| Formula | Symmetry | Functional | Remark | Result | lab value |
|---|---|---|---|---|---|
| ZrMoAl | Cmcm, no. 63 | r2SCAN meta-GGA | - | calculated density 6.62 g/cm³; energy above the lowest-energy combination of other phases 24 meV per atom; total density of states (TDOS) at E_F 0.70 per eV per atom | - |
| Zr3V5N4 | Pmm2 | GGA-PBE | - | calculated density 6.55 g/cm³; energy above the lowest-energy combination of other phases 87 meV per atom; atomization energy per atom 6.61 eV per atom; total density of states (TDOS) at E_F 0.51 per eV per atom | - |
| RbCuMnF₆ | C2/c, no. 15 | r2SCAN+rVV10 | - | formation enthalpy -2.62 eV per atom | - |
| Ca₂AuSb | Fm3̄m, no. 225 | HSE06 with spin-orbit coupling | - | HSE06+SOC band gap 0.11 eV; signed inversion gap at the HSE06 level (positive if normal, negative if inverted) 0.11 eV | - |
| NaGeON | Pca2₁, no. 29 | HSE06 hybrid DFT | - | calculated direct band gap 4.61 eV | - |
| K₃Nb₃O₆(BO₃)₂ | P31m, no. 157 | HSE06 hybrid DFT | - | volume 13.2 Å³ per atom | volume 13.16 Å³/atom (diffraction) |
| RbAlF₄ | P4/mbm, no. 127 | HSE06 hybrid DFT | - | calculated energy gap 9.52 eV | - |
| Li₇Mn₂Fe₇O₁₆ | P1, no. 1 | r2SCAN meta-GGA | - | net magnetization 0.16 μ_B/atom | - |
| EuPO3F | P21/m | r2SCAN+rVV10 | - | volume 12.8 Å³ per atom | - |
| ZrNCl | P2₁3, no. 198 | r2SCAN meta-GGA | - | ε_∞ (r2SCAN) 6.68 | ZrNCl (R-3m): electronic permittivity 5 (in the basal plane, optical reflectivity) |
| K2CoF5 | P4/mmm | r2SCAN meta-GGA | - | volume 15.9 Å³ per atom | - |
| BI₃ | P6₃/m, no. 176 | HSE06+D3 | - | calculated energy gap 3.48 eV | - |
| Ca2Pt2Cd | Immm | the RPA on formation and cohesion (on PBEsol's orbitals) | - | formation energy E_f at the RPA level -0.80 eV per atom | - |
| NbSiN3 | P3m1 | r2SCAN+rVV10 | - | K_0 105 GPa | - |
| TlCu(CO₃)(OH) | P6₃/m, no. 176 | r2SCAN+rVV10 | the magnetic order is undecided | largest local moment 0.70 μ_B; μ_0M 0.11 T | - |
| PbAs₂O₆ | P3̄1m, no. 162 | HSEsol | - | formation enthalpy -1.38 eV per atom | - |